- BaPbZr2O6 (space group P4/mmm, no. 123): DFT-PBEsol density 7.170 g/cm³, mean distance to the nearest neighbour 2.250 Å, lattice constant a 4.164 Å, lattice constant c 8.322 Å, mean distance from the Zr site to its 6 nearest neighbours 2.081 Å
- CaCl2 (space group Fm-3m, no. 225), biaxial ε∥ = +3%, (001) plane: DFT-PBEsol density 2.414 g/cm³, mean distance to the nearest neighbour 2.917 Å, shortest distance from Cl to its first shell of neighbours 2.917 Å, longest distance from Cl to its first shell of neighbours 2.917 Å, strain normal to the (001) plane -0.978 % [experiment: unstrained CaCl2 (Pnnm): density 2.15 g/cm³ (given as specific gravity)]
- Rb (space group Im-3m, no. 229): DFT-PBEsol density 1.647 g/cm³, mean distance to the nearest neighbour 4.819 Å, lattice constant a 5.565 Å, mean distance from the Rb site to its 8 nearest neighbours 4.819 Å [experiment: density 1.53 g/cm³ (bc cubic, 293 K), a = 5.705 Å (bcc, 293 K)]
- ordered AlP0.4As0.4Sb0.2 (space group I-4m2, no. 119): DFT-PBEsol density 3.385 g/cm³, mean distance to the nearest neighbour 2.444 Å, lattice constant a 4.027 Å, lattice constant c 28.34 Å, mean distance from the Al site to its 4 nearest neighbours 2.464 Å
- BaSrZr2O6 (space group Amm2): DFT-PBEsol density 5.810 g/cm³, mean distance to the nearest neighbour 2.205 Å, lattice constant a 8.307 Å, lattice constant b 5.876 Å, lattice constant c 5.895 Å
- NaH2OCl (space group Cmcm, no. 63): DFT-PBEsol density 1.848 g/cm³, mean distance to the nearest neighbour 1.490 Å, lattice constant a 7.944 Å, lattice constant b 8.367 Å, lattice constant c 8.267 Å, mean distance from the Na site to its 2 nearest neighbours 2.347 Å
- MnFe3 (space group P4/mmm, no. 123): DFT-PBEsol density 8.561 g/cm³, mean distance to the nearest neighbour 2.408 Å, lattice constant a 2.769 Å, lattice constant c 5.628 Å, shortest distance from Fe to another atom 2.404 Å
- spinel Sn3N4: DFT-r2SCAN density 7.396 g/cm³, mean distance to the nearest neighbour 2.123 Å, lattice constant a 9.046 Å, mean distance from the Sn site to its first shell of neighbours 2.162 Å [experiment: density 7.42 g/cm³ (γ, spinel), a = 9.037 Å (powder, neutron diffraction)]